Crystal, Symmetry, Case, Functional, Remark, Result, measured
hexagonal CGeTa2, "P63/mmc, No. 194", (20-23) surface, DFT (r2SCAN), -, E_surf 2.3 J/m², -
orthorhombic B8Hf4PbTa2Tl, "Pmm2, No. 25", -, DFT (r2SCAN), -, average volume per atom 13 Å³/atom, -
tetragonal Al2As4CdGe, "I-4, No. 82", -, DD-RSH-CAM with spin-orbit coupling, -, calculated energy gap 1.1 eV, -
monoclinic AlAsCa2O6, "P21/c, No. 14", "v_O× center, oxygen chemical potential at its upper limit", DFT (r2SCAN), -, E_f 4.3 eV, -
RbGaPo2, C2/c, -, hybrid DFT (HSE06), -, formation enthalpy -0.7 eV/atom, -
tetragonal CdF3In, "P4/nmm, No. 129", -, hybrid DFT (HSE06), -, calculated lowest direct bandgap 1.66 eV; calculated fundamental gap including spin–orbit effects 1.31 eV, -
Lu2Mg3O6, C2/c, -, DFT (r2SCAN), -, formation enthalpy -3.2 eV/atom, -
Zn4OTe2S, I-4, -, HSE06+D3, -, calculated energy gap 1.8 eV, -
orthorhombic CoSi2Y, "Cmcm, No. 63", (131) surface, DFT (r2SCAN), "on (131), with the saddle 0.30 eV below the gas", NH3 dissociation barrier starting from the gas-phase molecule at the r2SCAN level 0.00 eV, -
monoclinic O6TeZr2, "P21, No. 4", -, DD-r²SCANH with spin-orbit coupling, -, DD-r²SCANH Eg(min. direct) − Eg(fundamental) 0.17 eV, -
Zr2C, P-3m1, -, r²SCAN+rVV10, -, bulk modulus B 121 GPa, -
Pd2CuAg, P4/mmm, -, r²SCAN+rVV10, -, formation enthalpy -0.1 eV/atom, -
monoclinic Hf7N11ScTi, "Cm, No. 8", -, DFT (r2SCAN), -, G-modulus 121 GPa; modulus of elasticity 310 GPa, -
HgZn2SiS5, P1, P on S's site, "the study of a defect (r²SCAN+rVV10, against HSE06's band edges)", -, "E_form (mid-gap Fermi level, growth conditions favoring the defect) 0.79 eV", -
trigonal Ir5La2Ru, "P-3m1, No. 164", (0001) surface, r²SCAN+rVV10, -, E_surf 1.9 J/m², -
orthorhombic CoZr, "Cmcm, No. 63", (111) surface, DFT (r2SCAN), -, E_surf 1.9 J/m², -
Cd2Nb2O7, Fd-3m, -, DFT (r2SCAN), -, average volume per atom 13 Å³/atom, volume 12.67 Å³/atom (diffraction)
cubic O7PbV2, "Pa-3, No. 205", -, hybrid DFT (HSE06), -, calculated energy gap 3.3 eV, -
orthorhombic AsBO4, "C2221, No. 20", -, DFT (r2SCAN), -, G-modulus 56 GPa, -
tetragonal PdSeTa7, "P4/nmm, No. 129", -, rev-vdW-DF2, -, average volume per atom 18 Å³/atom, -
NbFeAl, Imma, -, DFT (r2SCAN), -, net spin moment 0.0 Bohr magnetons per atom, -
tetragonal Hg4SSe2Te, "I-42m, No. 121", -, r²SCAN+rVV10, -, equilibrium crystal shape (ECS) elongation 1; flatness of the equilibrium crystal habit 1.23; area fraction of the dominant facet family in the Wulff shape 41 %; weighted surface energy γ̄ (Wulff shape) 0.30 J/m²; formation energy E_f of 5 nm NPs -0.127 eV/atom; sphericity (Wulff construction) 0.93, -
rhombohedral Ba3O9W2, "R-3c, No. 167", (01-12) surface, DFT (r2SCAN), -, ionization potential (IP) 6.3 eV, -
tetragonal Co2F6Zn, "P42/mnm, No. 136", -, hybrid DFT (HSE06), -, formation enthalpy -2.5 eV/atom, -